Formula & Symmetry & Case & Functional & Remark & Result & expt. \\
\hline
GaAlBi$_2$ & P$\bar{4}$m2 & - & PET-OMAD-S (machine-learned potential) & - & cell volume per atom 31.9 A^3/atom & - \\
InSbTe3 & - & sheet, +0.8% biaxial strain in its plane & MS2 & doubtful & E$_{vac}$ − E$_{CBM}$ 4.97 eV & - \\
Bi4Ge & I4/mmm & - & DFT-PBE & - & formation energy 0.19 eV per atom & - \\
Cr$_4$AlGeC$_2$ & P$\bar{6}$m2 & - & PET-OMat-S (machine-learned potential) & - & cell volume per atom 11.2 A^3/atom & - \\
SrPbSnTiO6 & I-4 & -1.5% biaxial strain in the (100) plane & DFT-PBE & doubtful & hole effective mass (harmonic mean over directions) 1.319 m0 & - \\
Ni$_3$PtSi$_4$ & Pm & +2.25% shear strain between [100] and [010] & r2SCAN+rVV10 & - & density of states within about 0.2 eV of the Fermi energy 0.286 states/eV per atom & - \\
ScInAl2O6 & R3 & -1% biaxial strain in the (11-20) plane & MACE-MPA-0 (machine-learned potential) & - & lowest q = 0 optical phonon frequency ν$_{opt}$ (minus sign if imaginary) 165.9 cm-1 & - \\
rock salt YS & Fm$\bar{3}$m & - & DFT (r2SCAN) & - & cell volume per atom 21.1 A^3/atom & volume 20.65 Å³/atom (diffraction) \\